LaAsP2 (C2/m), -3% (010) biaxial strain by PET-OMat-S (machine-learned potential) => energy relative to the unstrained cell 14.70 meV/atom, mean in-plane stress, positive in tension -3.744 GPa
A15 V3As (Pm-3n), +0.5% biaxial strain in the (110) plane by DFT (PBEsol) => theoretical band gap 0.0 eV; vs experimental value: unstrained V3As (A15, Pm-3n): band gap 0 eV (a metal, no gap)
Hg2SSe (Cm), +1.2% biaxial strain in the (001) plane by DFT-LDA => volume 27 Å³/atom
TaWS2Se2, free-standing 2D crystal, uniaxially strained in-plane by +0.8%, normal to a shortest lattice vector by DFT (PBEsol) => lattice constant a 3.289 Å, lattice constant b 5.749 Å, mean distance to the nearest neighbour 2.457 Å, height between the outermost atoms 3.427 Å, shortest distance from W to its first shell of neighbours 2.402 Å, longest distance from W to its first shell of neighbours 2.553 Å
SbGaAl6N8 (Pm) by PET-OMAD-S (machine-learned potential) => formation energy -1.0 eV/atom
MoOSe (P2_13) by DFT (PBEsol) (remark: without LO-TO splitting) => highest zone-center phonon frequency 463 cm-1
WReSnSe6 (Cm) by PBE+D3(BJ) => formation energy -0.2 eV/atom
BaSrZr2O6 (P4/mmm) by LAK => theoretical smallest direct gap 4.273 eV
ordered CdS0.75Se0.25 (P3m1), -0.5% (0001) biaxial strain by optB88-vdW => theoretical band gap 0.6 eV
ScBi2SbTe6 (R3m) by PBE+D3(BJ) (remark: doubtful) => mean electron effective mass 0.35 m_e
MgSiN2 (P-6m2) by HSE06 hybrid DFT => theoretical band gap 1.7 eV; vs experimental value: MgSiN2 (wurtzite-type superstructure, orthorhombic, Pna21): band gap 5.6 eV (powder, X-ray absorption and emission spectroscopy)
Rb2PbCdCl6 (P4/mmm) by HSE06 hybrid DFT => theoretical smallest direct gap 3.130 eV